Calculated properties

We ran PET-OMAD-S (machine-learned potential) on Na₂Tl in P6/mmm and found that its elastic constant C44 is 3.95 GPa, its Poisson's ratio (Hill average) is 0.300, its longitudinal speed of sound in a polycrystal is 2.293 km/s, its transverse speed of sound in a polycrystal is 1.226 km/s and its elastic Debye temperature is 135.5 K.

We ran optB86b-vdW+U on ordered Si₀.₂₅Ge₀.₇₅O₂ in C2/m and found that its hole mass (harmonic mean over directions) is 1.323 m_e.

When rocksalt VC (under an applied pressure of 6 GPa) is calculated with PBE, the theoretical band gap is 0.00 eV. Experimentally, VC (NaCl type, Fm-3m) at ambient pressure has a band gap of 0 eV (a metal, no gap).

When InAlSn2O6 in R3 (+1% biaxial strain in the (0001) plane) is calculated with LDA, the hole mass (harmonic mean over directions) is 2.174 m_e.

When L12 NiAu₃ in Pm3̄m is calculated with PBE (remark: doubtful), the density of states within about 0.2 eV of the Fermi level is 0.631 states/eV per atom.

We ran AM05 on Nb2CGa MAX phase in P63/mmc and found that its volume is 14.3 Å³/atom.

We ran HSE06 on ilmenite-type ZnSnO3 in R-3 and found that its theoretical band gap is 3.20 eV. Experimentally, it has a band gap of 3.7 eV (powder, optical absorption).

When a nanosheet of PtSe₂ is calculated with PBEsol+SOC, the theoretical band gap is 1.18 eV.

When AlCo₂Ti in P4/mmm is calculated with r2SCAN, the density of states within about 0.2 eV of the Fermi level is 0.715 states/eV per atom and the mean Fermi velocity is 2.795 10⁵ m/s.

We ran PBE+D3(BJ) on ZrCl₄ in P2/c (-4.5% uniaxial deformation along [010]) and found that its theoretical band gap is 3.44 eV.

We ran PBE+D3(BJ) on SnReS2Se2 in P3m1 and found that its density of states within about 0.2 eV of the Fermi level is 0.470 states/eV per atom.

When PtCu₄Co₃ in P3m1 (under biaxial strain of +2.4% in the (0001) plane) is calculated with MACE-MPA-0 (machine-learned potential), the volume is 12.7 Å³/atom.